DFT results

compound  symmetry  system  functional  electron work function [eV]  measured
niobium diselenide (NbSe2)  P63/mmc  nanosheet, 4-layer  PBE  5.57  NbSe2 (P63/mmc): work function 5.9 eV
NiSi2  Fm-3m  (111) surface, 18.9 Å film  PBE  4.56  NiSi2 (Fm-3m): work function 5.03 eV